{"compound": "Pb3V2O8 (lead(II) orthovanadate)", "space_group": "R-3m", "system": "(10-11) face", "method": "DFT-r2SCAN", "surface energy [J/m²]": 0.27}
{"compound": "Zr3Sn4Sb2", "space_group": "C2", "method": "DFT-r2SCAN", "magnetic moment [μB per atom]": 0.00}
{"compound": "Zn2ScSbO6", "space_group": "R3", "method": "DFT-r2SCAN", "bulk elastic modulus [GPa]": 167}
{"compound": "K3Sc(PO4)2", "space_group": "P-3m1", "method": "r2SCAN+rVV10", "electron band mass [m_e]": 1.89}
{"compound": "Ag2MgSiTe4", "space_group": "I-42m", "system": "Sb(Te)", "method": "the study of a defect (r2SCAN+rVV10, along one configuration coordinate)", "Huang-Rhys factor of the defect": 5.1, "room-temperature linewidth of the acceptor emission band [eV]": 0.20}
{"compound": "WC-type zirconium monosulfide", "system": "(20-21) face", "method": "r2SCAN+rVV10", "surface energy [J/m²]": 1.98}
{"compound": "Ca2Pt7InAs3", "space_group": "I-4m2", "method": "DFT-r2SCAN", "bulk elastic modulus [GPa]": 143}
{"compound": "Sc6Ni16Ge7", "space_group": "Fm-3m", "method": "DFT-r2SCAN", "calculated bandgap [eV]": 0.00}
{"compound": "Cd12Zn3PdTe16", "space_group": "Fmm2", "method": "r2SCAN+rVV10", "magnetic moment [μB per atom]": 0.06}
{"compound": "CeCuZnP2", "space_group": "P3m1", "method": "DFT-r2SCAN", "bulk elastic modulus [GPa]": 88}
{"compound": "BiHg4Se2Cl5", "space_group": "P21/c", "method": "DFT-HSE06", "calculated minimum direct energy gap [eV]": 3.14, "calculated Eg^SOC [eV]": 2.52, "observed": "band gap 2.53 eV (powder, diffuse reflectance)"}
{"compound": "chalcopyrite copper indium selenide", "system": "v(Cu)^0", "method": "DFT-r2SCAN", "vacancy-induced change in total magnetic moment [μB]": 0.00}
{"compound": "DyZrN2", "space_group": "R-3m", "method": "DFT-r2SCAN", "shear modulus [GPa]": 159, "modulus of elasticity [GPa]": 384}
{"compound": "NaBa3SbO6", "space_group": "R-3c", "system": "(12-32) face", "method": "DFT-r2SCAN", "surface energy [J/m²]": 0.99}
{"compound": "Fe4Ni", "space_group": "Fmmm", "method": "DFT-r2SCAN", "magnetic moment [μB per atom]": 2.29, "observed": "Fe0.8Ni0.2 (alloy): saturation moment per atom 2.22 μB"}
{"compound": "Rb2MgZnF6", "space_group": "Fm-3m", "system": "(100) face", "method": "HSE06, as a correction to r2SCAN", "remark": "from the mean of two faces 2.0 eV apart", "HSE06 ionization potential of the most stable surface [eV]": 8.48, "electron affinity (EA) from the HSE06 hybrid functional [eV]": 0.24}
{"compound": "Pd(IO3)2 (palladium(II) iodate)", "space_group": "Pbca", "method": "the RPA on parting layers (on PBEsol's orbitals, with r2SCAN+rVV10's spacing and relaxation)", "ACFDT-RPA exfoliation energy E_exf [meV/Å²]": 39.6}
{"compound": "KMgAsO4", "space_group": "P21", "method": "DFT-r2SCAN", "shear modulus [GPa]": 20, "modulus of elasticity [GPa]": 52}
{"compound": "Ni3Cu7", "space_group": "C2/m", "method": "DFT (LDA)", "dimensionless spin-fluctuation-mediated repulsion μₛ": 0.13}
{"compound": "MgMo2O4", "space_group": "Fd-3m", "system": "double counting: following, kelvin: 600", "method": "r2SCAN+DMFT at 600 K, paramagnetic", "charge gap of the paramagnetic DMFT solution [eV]": 0.0}
{"compound": "Mn3Co4Al", "space_group": "I4/mmm", "system": "v(Co)^0, under cobalt-rich conditions", "method": "DFT-r2SCAN", "energy of formation [eV]": 2.16}
{"compound": "CaTi2SnO6", "space_group": "Amm2", "method": "r2SCAN, without spin-orbit coupling, over all directions", "electron band mass [m_e]": 1.52}
{"compound": "CaSbO3", "space_group": "R3", "method": "DFT-r2SCAN", "E_form [eV/atom]": -2.20}
{"compound": "RaCu2BiSb", "space_group": "P4/nmm", "method": "r2SCAN+rVV10", "magnetic moment [μB per atom]": 0.00}